Simulation summary

| Formula | Symmetry | Case | Functional | Remark | Result | observed |
|---|---|---|---|---|---|---|
| SnSi7C8 | Pm | - | PET-OMAD-S (machine-learned potential) | - | E_f -0.08 eV per atom | - |
| BaCaRu2O6 | I-42m, no. 121 | - | MACE-MPA-0 (machine-learned potential) | without LO-TO splitting | top zone-centre optical mode 582 cm-1 | - |
| K3TaO8 | I-42m, no. 121 | -1.6% (001) biaxial strain | SCAN | doubtful | harmonic average of the effective mass of holes over crystal directions 3.703 m_0 | - |
| Pt3Pd2Ni2 | R3m, no. 160 | - | MACE-MPA-0 (machine-learned potential) | - | second-order elastic constant C44 49.86 GPa | - |
| ZrTiGe2 | Amm2, no. 38 | -1% (001) biaxial strain | LDA | - | DOS near EF (about ±0.2 eV) 0.403 states/eV per atom; energy relative to the unstrained structure 3.139 meV per atom; average in-plane stress (σxx + σyy)/2 (tensile > 0) -2.863 GPa | - |
| zinc-blende indium monophosphide | - | - | PBEsol+D3 | without LO-TO splitting | top zone-centre optical mode 305 cm-1 | highest zone-centre phonon = 305 cm⁻¹ (zinc blende, single crystal, 300 K, Raman scattering) |
| Ga5AlP6 | Pm | +1.5% biaxial strain in the (001) plane | GFN1-xTB (tight binding) | - | atomic volume 22.8 A^3/atom | - |
| WMoS4 | Pm, no. 6 | - | LDA | - | harmonic average of the effective mass of holes over crystal directions 0.678 m_0 | - |
| PbSrTi2O6 | P4/mmm, no. 123 | under 20 GPa | revTPSS | doubtful | electron band mass 0.57 m_0 | - |
| SrInAl2As | P3m1, no. 156 | - | PBEsol | - | E_f -0.28 eV per atom | - |
| VSnS4 | P3m1, no. 156 | -1% (0001) biaxial strain | PET-OMat-S+D3(BJ) (machine-learned potential) | - | atomic volume 19.7 A^3/atom | - |
| VSn2S3Se3 | P3m1, no. 156 | -1% (0001) biaxial strain | LDA | - | magnetization M 0.11 μ_B/atom | - |
| NaGaS2 | I-42d, no. 122 | - | PBEsol | - | E_f -0.96 eV per atom | - |
| GaB3P4 | Cm, no. 8 | - | GFN1-xTB (tight binding) | - | frequency of the lowest Γ-point optical mode (negative values denote imaginary frequencies) 65.54 cm-1 | - |
| Mg3Li2Au | P-3m1, no. 164 | -1.5% (10-10) biaxial strain | PET-OMat-S (machine-learned potential) | - | atomic volume 17.9 A^3/atom | - |
| Ga2Al2N3P | P3m1, no. 156 | - | PBEsol | - | DOS near EF (about ±0.2 eV) 0.063 states/eV per atom | - |
| Lu2TaNbO8 | P2, no. 3 | - | MACE-MPA-0+D3(BJ) (machine-learned potential) | - | Hill shear modulus 64.85 GPa; Young's modulus (Voigt–Reuss–Hill average) 170.5 GPa; Voigt-Reuss-Hill Poisson ratio ν_VRH 0.314; longitudinal acoustic velocity (polycrystalline average) 5.209 km/s; aggregate shear-wave velocity VS 2.711 km/s; ΘD (elastic) 396.8 K | - |
| LaYSc2O6 | P-3m1, no. 164 | +1.5% (0001) biaxial strain | LDA | - | perpendicular strain ε⊥ along the (0001) normal -1.630 % | - |
| PtNi3GeSi3 | Pm, no. 6 | +4.5% biaxial strain parallel to (010), zero out-of-plane strain | PBEsol | - | DOS near EF (about ±0.2 eV) 0.367 states/eV per atom; energy relative to the unstrained structure 54.97 meV per atom; average in-plane stress (σxx + σyy)/2 (tensile > 0) 13.80 GPa | - |
| ZrGeO4 | P-4m2 | at 3 GPa | PBEsol | - | cell length a 3.420 angstrom; lattice parameter c 5.318 angstrom; volumetric mass density 6.081 g/cc; mean NN distance 1.946 angstrom; shortest bond length from Ge to its first coordination sphere 1.914 angstrom; longest center-to-vertex distance in the Ge coordination polyhedron 1.914 angstrom | - |
| CaZn2Sb2 | P-3m1, no. 164 | under 2 GPa | LDA | - | theoretical Eg 0.00 eV | CaZn2Sb2 (P-3m1) at ambient pressure: band gap = 0.26 eV (polycrystal, thermal gap from the Seebeck maximum) |
| LiGaSiO4 | C2/m | - | PBEsol | - | static relative permittivity 11.3 | - |
| chalcopyrite AISe | - | - | r2SCAN+D4 | without LO-TO splitting | top zone-centre optical mode 211 cm-1 | highest zone-centre phonon = 219 cm⁻¹ (single crystal, polarised far-infrared reflectivity at room temperature) |
| Ga3AlP4 | R3m, no. 160 | +2.4% (0001) biaxial strain | PBE | - | harmonic average of the effective mass of holes over crystal directions 0.238 m_0; energy relative to the unstrained structure 12.71 meV per atom; average in-plane stress (σxx + σyy)/2 (tensile > 0) 4.003 GPa | - |